We ran r2SCAN+rVV10 on Ba$_2$SbF in R$\bar{3}$m, #166 and found that its density is 5.39 g/cm³, its energy above competing phases is 264 meV/atom and its cohesive energy is 4.18 eV/atom.

We ran r2SCAN+rVV10 on Cd4TeSeS2 in I-42m, No. 121 and found that its shear modulus is 15 GPa and its Young's modulus is 40 GPa.

We ran r2SCAN on NbRuNa$_2$O$_6$ in I2$_1$2$_1$2$_1$, #24 and found that its density is 4.13 g/cm³ and its cohesive energy is 5.16 eV/atom.

We ran r2SCAN on Hf2GaAl in P21/c and found that its density is 10.00 g/cm³, its energy above competing phases is 49 meV/atom, its cohesive energy is 5.28 eV/atom and its states at Fermi level is 0.40 per eV per atom.

We ran r2SCAN on Ag$_2$RuTi$_2$ (001) in I4/mmm, #139 and found that its work function is 3.97 eV.

When the (201) surface of HfNi4As2 in P42/mnm (no spin) is calculated with r2SCAN, the work function is 4.54 eV.

When Mn$_{14}$CuS$_{14}$At in I$\bar{4}$, #82 is calculated with r2SCAN+U, the shear modulus is 17 GPa and the Young's modulus is 47 GPa.

We ran r2SCAN on NiScB$_2$ (111) in Cmcm, #63 (spin polarization neglected) and found that its work function is 4.03 eV.

We ran r2SCAN on Fe3Si in P63/mmc and found that its volume is 11.4 Å³ per atom. When Fe3Si (Fm-3m) is measured, the volume is 11.24 Å³/atom (diffraction).

When Ti$_3$La$_2$O$_7$Se$_2$ (100) in Cmc2$_1$, #36 is calculated with r2SCAN, the ionization energy is 6.34 eV.

We ran HSE06 on Al$_2$Be$_3$N$_4$ in P6$_3$/mmc, #194 and found that its formation energy is -1.18 eV per atom.

When TiZr$_3$Ba$_8$Se$_4$S$_{12}$ in Cmmm, #65 is calculated with vdW-DF3-opt2, the formation energy is -1.99 eV per atom.

When Y10Pt5Bi in I422 is calculated with r2SCAN, the density is 8.49 g/cm³, the energy above competing phases is 12 meV/atom, the cohesive energy is 5.54 eV/atom and the states at Fermi level is 0.76 per eV per atom.

When TcCuO$_4$ in P6$_3$mc, #186 is calculated with r2SCAN+U+rVV10, the magnetic moment is 0.00 μB per atom.

We ran PBEsol on In$_2$Tl$_2$AuPt$_3$BaK in Pm, #6 and found that its shear modulus is 14 GPa and its Young's modulus is 39 GPa.

We ran r2SCAN on PtPd$_3$Ni$_2$ in P4/mmm, #123 and found that its largest atomic moment is 1.03 μB, its magnetisation is 0.45 T, its size of the spin polarisation at Fermi level is 66 % and its lead of parallel spins over the best other order is 7 meV per magnetic atom.

We ran r2SCAN on Fe$_3$Mn$_3$Zr$_4$Si$_2$ in P$\bar{6}$m2, #187 and found that its shear modulus is 95 GPa and its Young's modulus is 224 GPa.

When MoBAs in Cmmm, #65 is calculated with r2SCAN, the density is 7.04 g/cm³, the cohesive energy is 5.08 eV/atom and the states at Fermi level is 0.26 per eV per atom.

When brownmillerite-type ScFeSr$_2$O$_5$ is calculated with r2SCAN+U, the shear modulus is 60 GPa and the Young's modulus is 154 GPa.

We ran r2SCAN on Al$_{44}$GaLaSi$_{14}$ in P4/m, #83 and found that its calculated band gap is 0.00 eV.

We ran r2SCAN on Bi$_2$Sr$_4$O$_9$ in P2$_1$/c, #14 and found that its calculated band gap is 1.30 eV.

We ran r2SCAN+rVV10 on the (0001) surface of HfTe$_2$ (hafnium ditelluride) in P$\bar{3}$c1, #165 and found that its surface energy is 0.13 J/m².

We ran r2SCAN+rVV10 on Ba$_5$Sb$_2$P in C2/c, #15 and found that its elongation of the equilibrium shape is 1.04, its flatness of the equilibrium shape is 1.07, its share of the equilibrium shape on its main form of face is 25 %, its mean surface energy of the equilibrium shape is 0.53 J/m², its formation energy of a 5 nm particle is -1.021 eV per atom and its sphericity of the equilibrium shape is 0.95.

We ran r2SCAN on the (010) surface of CaYZn4 in Imm2 and found that its surface energy is 1.12 J/m².

When Ta$_2$SnO$_6$ in P$\bar{1}$, #2 is calculated with r2SCAN, the volume is 15.2 Å³ per atom. As measured, Ta2SnO6 (Cc) has a volume of 12.85 Å³/atom (diffraction).

We ran r2SCAN on Hg$_2$Ti (103) in I4/mmm, #139 and found that its surface energy is 0.87 J/m².

We ran r2SCAN on 3R-tantalum carbosulfide in R$\bar{3}$m, #166 and found that its formation energy is -1.02 eV per atom.

We ran r2SCAN+U on Ca$_3$CoSe$_4$O$_{12}$ in I4$_1$/a, #88 (remark: the magnetic order is undecided) and found that its largest atomic moment is 2.51 μB, its magnetisation is 0.11 T and its lead of parallel spins over the best other order is 0.0 meV per magnetic atom.

When Cd$_2$MgCaTe$_4$ in I$\bar{4}$, #82 is calculated with r2SCAN, the shear modulus is 9 GPa and the Young's modulus is 25 GPa.

We ran r2SCAN+rVV10 on CsSiF$_5$ in R3m, #160 and found that its calculated band gap is 6.54 eV.

When Al$_2$RuNi in Fm$\bar{3}$m, #225 is calculated with r2SCAN, the formation energy is -0.73 eV per atom.

When Be$_2$LiBO$_4$ in Pc, #7 is calculated with r2SCAN, the calculated band gap is 8.16 eV.